First-principles data

Within PET-MAD-S 1.6 (machine-learned potential), monoclinic Sn3Ge2Si [Cm, #8] is found to have a cell volume per atom of 28 Å³ per atom. Within HSE06, orthorhombic NaH2OCl [Cmcm, #63] is found to have a theoretical minimum direct band gap of 6.702 eV. Within r²SCAN, tetragonal ordered Ta0.6Nb0.4C [I4/mmm, #139] is found to have a cell volume per atom of 11 Å³ per atom. Within PBE, calcite-type vanadium(III) borate (AFM, alternating (0001) planes) is found to have a magnetic moment of 0.0 μB/atom. Experimentally, VBO3 (R-3c) has a saturation moment per atom of 0.362 μB (single crystal, static magnetisation). Within LAK, an isolated sheet of Sb2Se2Te (isotropic in-plane strain of +3%) (remark: doubtful) is found to have an ionisation energy of 5.9 eV. 4H-carborundum (+0.5% isotropic strain within the (0001) plane) was studied in PBE, where its reciprocal of the direction-averaged inverse hole effective mass equals 0.612 m0, its energy relative to the unstrained structure equals 0.916 meV/atom and its direction-averaged in-plane stress σip (positive for tension) equals 2.844 GPa. When unstrained SiC (4H, P63mc) is measured, the hole mass is 1 m_e (300 K). tetragonal Tl2SbBi [P4/mmm, #123] was studied in PBE+D3(BJ), where its electronic density of states near the Fermi level (within about 0.2 eV) equals 0.460 states/eV per atom, its VRH shear modulus G equals 17.90 GPa and its VRH Young's modulus equals 47.24 GPa. Within mBJ, PbZnSSe [R3m] is found to have a conduction-band effective mass of 0.25 m0. Within PET-OMAD-S (machine-learned potential), trigonal ordered Mo0.5W0.5N [P-3m1, #164] (-3.6% [0001] uniaxial strain) is found to have an energy relative to the unstrained structure of 21.80 meV/atom and a σ (uniaxial, tension positive) of -20.15 GPa. Within LDA, SnSiO4 [Cmmm] (+2.25% shear strain between [001] and [010]) is found to have a theoretical band gap of 2.4 eV. Within PET-MAD-S 1.6 (machine-learned potential), trigonal Cs4Au6S5 [P31m, #157] (at p = 1 GPa) is found to have a cell volume per atom of 31 Å³ per atom. When Cs4Au6S5 (P31m) at ambient pressure is measured, the volume is 32.04 Å³/atom (diffraction). B2 CdAg was studied in LDA, where its C44 equals 63.65 GPa and its Poisson's ratio (Hill) equals 0.409.